DFT results

r2SCAN+U run on monoclinic purple tungsten oxide finished: volume per atom = 13.3 Å³ per atom [observed: volume = 13.13 Å³/atom (diffraction)]
PET-MAD (a learned potential that was trained on r2SCAN), at its own relaxed structure and not DFT's run on orthorhombic indium monoiodide (Cmcm) finished: volume per atom = 37.2 Å³ per atom [observed: volume = 37.35 Å³/atom (diffraction)]
B3LYP run on LaSbS2Br2 (P21/c) (remark: it relaxed far from the starting structure) finished: volume per atom = 35.0 Å³ per atom [observed: volume = 28.48 Å³/atom (diffraction)]
r2SCAN+rVV10 run on post-perovskite calcium iridate finished: volume per atom = 11.2 Å³ per atom [observed: volume = 11.31 Å³/atom (205 K, diffraction)]